Crystal; Symmetry; Case; Method; Remark; Result; observed
NaMn2TlF7; Imm2; -; PBE+U; -; ΔH_f -2.76 eV atom⁻¹; -
In4GaAlSb6; P3m1; -; DFT (PBEsol); -; ΔH_f -0.06 eV atom⁻¹; -
InB7N8; Amm2; at 1 GPa; rev-vdW-DF2; -; calculated direct gap E_g,dir 0.727 eV; -
cubic perovskite strontium titanium trioxide; -; -; WC; -; calculated energy band gap 1.85 eV; band gap 3.26 eV (an indirect gap, at a low temperature, by optical absorption, on a single crystal)
LiAlSn2O6; R3; -; SevenNet-l3i5 (machine-learned potential); -; K_0 143 GPa; -
Cd2SeTe; R-3m; +2.4% biaxial strain in the (0001) plane; PET-MAD-S 1.6 (machine-learned potential); -; "strain-induced change in total energy 8.251 meV per atom; average in-plane stress (tensile positive) 2.107 GPa"; -
WSi; Cmmm; -; r2SCAN meta-GGA; -; mean density of states in a window of roughly ±0.2 eV centred on E_F 0.527 states/eV per atom; -
CaFe2In3Al6; P6/mmm; -; DFT (PBE); -; "a-axis lattice constant 8.559 angstrom; c lattice constant 3.841 angstrom"; -
zinc-blende gallium bismide; F-43m; [001] axis strained uniaxially by -1.6%; WC; doubtful: the k-mesh, or the interpolation on it, may be too coarse; mean density of states in a window of roughly ±0.2 eV centred on E_F 0.117 states/eV per atom; -
rock-salt magnesium selenide; -; -; HSE06@PBE; -; calculated direct gap E_g,dir 3.605 eV; MgSe (zinc blende, F-43m): band gap 4.05 eV (300 K)
Au3In3Sb2; Pmm2; -; MACE-MPA-0 (machine-learned potential); -; average volume per atom 26.3 Å^3/atom; -
YAlN2; R3m; -; DFT (PBEsol); -; calculated energy band gap 1.72 eV; -